DFT results

Co4La3Si2B2Br in Amm2 by PBEsol -> net moment 0.0 μB/atom
ordered Na0.5Li0.5ZnAs in I-42d by G0W0 with spin-orbit coupling -> theoretical band gap 1.0 eV
kesterite SnBeCu2Se4 by HSE06 -> net moment 0.0 μB/atom
Hg2Hf3N2 in R-3m, (10-17) face by r2SCAN -> work function 3.5 eV
Hf2CaN3 in P-3m1 by r2SCAN -> surface energy of the lowest termination of the easiest face 1.36 J/m², work function of the lowest termination of the easiest face 1.74 eV
Chevrel-phase Mo3MgSe4 in P-1 by r2SCAN+rVV10 -> energy of formation -0.8 eV/atom
ZrPdSn in F-43m by r2SCAN -> volume 21 Å³/atom; vs measured: volume = 21.05 Å³/atom (diffraction)
Al3RuO6 in R-3 by r2SCAN -> bulk modulus 255 GPa
ordered In1.5Al0.5O3 in R-3, gap: HSE06, wavelength: 589, thickness: 500 by r2SCAN with independent particles and HSE06's gap, at long wavelengths -> long-wave refractive index by independent particles 1.92, long-wave birefringence by independent particles 0.015
SmKTe2 in R-3m, Sb substitutional on Te (SbTe) by the study of a defect (r2SCAN+rVV10, against HSE06's band edges, with one trapped carrier's self-interaction removed) -> defect's formation energy in mid-gap, under the growth that favours it 0.83 eV
FeAl in Imma, (101) surface by r2SCAN -> surface energy 2.0 J/m2
Ta3Si2 in I-42m, (101) face by r2SCAN -> surface energy 2.3 J/m2